First-principles data

BEEF-vdW run on HfCo2Ga (Fm-3m), -3% uniaxial strain along [111] finished: volume = 14 Å³/atom
mBEEF run on Nb3Rh (Fm-3m) finished: volume = 16 Å³/atom; vs measured: Nb3Rh (Pm-3n): volume 16.73 Å³/atom (diffraction)
BEEF-vdW run on Hf2Co (I4/mcm) finished: volume = 18 Å³/atom
mBEEF run on ScZrRuCu (F-43m) finished: volume = 17 Å³/atom
HSE06 run on PdSn2 (Fm-3m), uniaxial [001] strain of -3% finished: volume = 22 Å³/atom; vs measured: unstrained PdSn2 (I41/acd): volume 21.37 Å³/atom (diffraction)
PBEsol run on AgInSe2 (R-3m), -0.75% biaxial strain in the (11-20) plane finished: volume = 21 Å³/atom; vs measured: unstrained AgInSe2 (I-42d): volume 27.00 Å³/atom (diffraction)
PET-OMat-S (machine-learned potential) run on CdZn2S3 (Cc) finished: volume = 22 Å³/atom
r²SCAN run on MgHg2Zn4O7 (R3m) finished: volume = 13 Å³/atom
r²SCAN run on BaHfSe3 (P-1) finished: volume = 29 Å³/atom
optB88-vdW run on Zr3Si3N8 (R-3m) finished: volume = 11 Å³/atom
HSEsol run on Pd3Se2 (R32), pressure: 5 GPa finished: volume = 17 Å³/atom
SevenNet-l3i5 (machine-learned potential) run on PdTl2F6 (Fm-3m) finished: volume = 18 Å³/atom
HSE06 run on V2Ru3Cu (P4/mmm) finished: volume = 13 Å³/atom
PBEsol run on V5Cu (Cmmm) finished: volume = 13 Å³/atom
r²SCAN run on InSbO3 (R3m) finished: volume = 16 Å³/atom
PET-OMat-S (machine-learned potential) run on Ni3InSn2 (P6/mmm), -3% biaxial strain parallel to (0001) finished: volume = 17 Å³/atom
r²SCAN run on orthorhombic NiGe (Pnma) finished: volume = 13 Å³/atom; vs measured: volume 13.40 Å³/atom (diffraction)
PET-OMAD-S (machine-learned potential) run on CdHg3STe3 (Amm2), +1.6% biaxial strain in the (001) plane finished: volume = 32 Å³/atom
CHGNet 0.3.0 (machine-learned potential) run on alpha-beryllia, uniaxial [1-100] strain of +2% finished: volume = 7 Å³/atom; vs measured: unstrained BeO (P63mc): volume 6.90 Å³/atom (diffraction)
rVV10 run on Mo2ReSSe5 (Cm) finished: volume = 21 Å³/atom
PBEsol run on NaIrTe2 (P63/mmc), +1.5% biaxial strain in the (0001) plane finished: volume = 26 Å³/atom
PBEsol run on Ge5C (I-4m2) finished: volume = 19 Å³/atom
PET-MAD-S 1.6 (machine-learned potential) run on AgZr3 (I4/mmm) finished: volume = 21 Å³/atom; vs measured: AgZr3 (P4/mmm): volume 20.78 Å³/atom (diffraction)
PET-MAD-S 1.6 (machine-learned potential) run on Pb4S2SeTe (P4mm) finished: volume = 30 Å³/atom
rVV10 run on TiW (Imma) finished: volume = 17 Å³/atom
PET-OMat-S (machine-learned potential) run on Ga4Al2As5Sb (P3m1) finished: volume = 25 Å³/atom
vdW-DF3-opt2 run on calcium molybdate (P4/nbm) finished: volume = 13 Å³/atom; vs measured: CaMoO4 (I41/a): volume 12.99 Å³/atom (298 K, diffraction)
optB88-vdW run on Zr4Rh4BiSb3 (P-43m) finished: volume = 21 Å³/atom
Buckingham (force field) run on columbite titania, uniaxial [010] strain of -1.2% finished: volume = 10 Å³/atom; vs measured: unstrained TiO2 (P42/mnm): volume 10.41 Å³/atom (diffraction)
r²SCAN run on AgB (R-3m) finished: volume = 12 Å³/atom
r²SCAN run on Ti3Mg2 (R-3m), -0.8% biaxial strain in the (0001) plane finished: volume = 19 Å³/atom
PET-OMAD-S (machine-learned potential) run on BaAu2Zn2 (I4/mmm) finished: volume = 22 Å³/atom